First-principles data

ZnO (zinc oxide), (110) surface slab, ~9 Å thick, outermost Zn replaced by Ni | DFT-PBEsol | magnetic moment 0.3 μB/atom
ScSbSeTe2 (#160), free-standing 2D crystal, 3-layer | DFT (LDA) (remark: doubtful) | work function 5.9 eV
Hf2SnS6, neutral S vacancy (next to 1 Hf and 2 Sn) in a sheet, 27-atom cell, from the pure elements | DFT-PBEsol | formation energy 1.6 eV
fluorite cadmium fluoride(111) surface, 9.5 Å thin film | DFT-PBEsol | theoretical band gap 2.9 eV [expt.: bulk CdF2 (Fm-3m): band gap = 8.0 eV (approximate)]
InGaAlAs3(11-20) surface (#156), 6.2 Å thin film | DFT-PBE | ionization potential 5.0 eV
Li2TaNbO6 (#146), neutral Li-on-Ta antisite, 40-atom host supercell | HSEsol (remark: doubtful) | theoretical widest gap near the Fermi level 1.902 eV
Na (P63/mmc) | DFT-PBEsol | density of states within about 0.2 eV of the Fermi level 0.458 states/eV per atom | mean Fermi velocity 10.66 10⁵ m/s
InGaSbBi(11-20) surface (#160), 4.5 Å thin film | PBE+D3(BJ) | electron affinity 3.7 eV
NbW2SiGe5(010) surface (#8), 4.7 Å thin film | DFT-PBEsol | theoretical band gap 0.0 eV
chalcopyrite lithium indium telluride (#122) | DFT-PBE | lattice constant a 6.521 Å | lattice constant c 12.77 Å | density 4.611 g/cm³ | mean distance to the nearest neighbour 2.792 Å | shortest distance between two atoms 2.779 Å [expt.: a = 6.398, c = 12.46 Å, density = 4.87 g/cm³ (tetragonal)]
MgCdZn3O5 (#8) | DFT-PBEsol (remark: doubtful) | hole mass (harmonic mean over directions) 0.428 m_e
MoSTe (#160), free-standing 2D crystal, 2-layer | DFT-r2SCAN (remark: doubtful) | ionization potential 3.4 eV
Ge2SeS, free-standing 2D crystal | DFT-PBEsol | electron affinity 3.4 eV
WTiTe2Se2, free-standing 2D crystal | DFT-PBE | formation energy -0.5 eV/atom
YZnAsO(100) surface (#129), 7.9 Å thin film | MACE-MPA-0 (machine-learned potential) | surface energy 0.9 J/m2
Ni2Ge (dinickel germanide) (#194), (11-20) facet, 4.0 Å thin film | DFT-PBEsol | density of states within about 0.2 eV of the Fermi level 1.054 states/eV per atom